Calculated properties

Formula	Space group	System	Functional	V/N [Å³/atom]	measured
hexagonal-diamond Ge	-	-	r²SCAN	23	Ge (Fd-3m): volume = 22.63 Å³/atom (298 K, diffraction)
AgNi2Sn	P4/mmm	-	GGA-PBEsol	14	-
monoclinic CsK3Se4Zn2	Cm, No. 8	-	LDA	29	-
tetragonal Cu2Se4SnZn	I-42m, No. 121	(110) plane strained biaxially by +2%	GGA-PBEsol	23	unstrained Cu2Se4SnZn (I-42m): volume = 22.93 Å³/atom (diffraction)
tetragonal IK3O	P4/mmm, No. 123	-	r²SCAN	30	IK3O (Pm-3m): volume = 29.49 Å³/atom (diffraction)
orthorhombic CP4Sn2	Aea2, No. 41	-	vdW-DF2	29	-
cubic AlNY3	Pm-3m, No. 221	(111) plane strained biaxially by +0.8%	BLYP	23	-
trigonal ordered Ge0.5Si2.5C	P3m1, No. 156	-	HSE	15	-
Ga3In2Bi3Sb2	C2	-	r²SCAN	33	-
In4NPAs2	I-4	-	SG4	24	-
cubic Co2FeGa	Fm-3m, No. 225	(001) plane strained biaxially by +1.6%	r²SCAN	12	unstrained Co2FeGa (Fm-3m): volume = 11.80 Å³/atom (diffraction)
hexagonal C2Hf4InLi	P-6m2, No. 187	-	r²SCAN+D3(BJ)-ATM	18	-
CaMgSc4In6	C2/m	-	GGA-PBEsol	23	-
trigonal C2NbW	P31m, No. 157	-	r²SCAN+SOC	12	-
tetragonal ordered Pd4Te0.5S0.5	P-4, No. 81	-	r²SCAN+SOC	16	-
tetragonal MoRh3Zn2	P4/mmm, No. 123	-	r²SCAN	14	-
orthorhombic CuIrPt2	Pmmm, No. 47	-	OFR2	14	-
triclinic AgAl2CuSe2Te2	P1, No. 1	-	PET-OMat-S (machine-learned potential)	27	-
tetragonal CaPt2ScTa	I-4m2, No. 119	-	GGA-PBEsol	21	-
tetragonal GePt2SiTi2	P-4m2, No. 115	-	PET-OMAD-S (machine-learned potential)	17	-
tetragonal Cd3S2Te	I-4m2, No. 119	-	GGA-PBEsol	28	-
tetragonal Ni2Si2Ti	I4/mmm, No. 139	at p = 10 GPa	GGA-PBEsol	12	-
trigonal CaF6VZn	P312, No. 149	(0001) plane strained biaxially by +2.4%	GGA-PBEsol	13	-
SrPbBr4	P4/mmm	-	GGA-PBEsol	32	-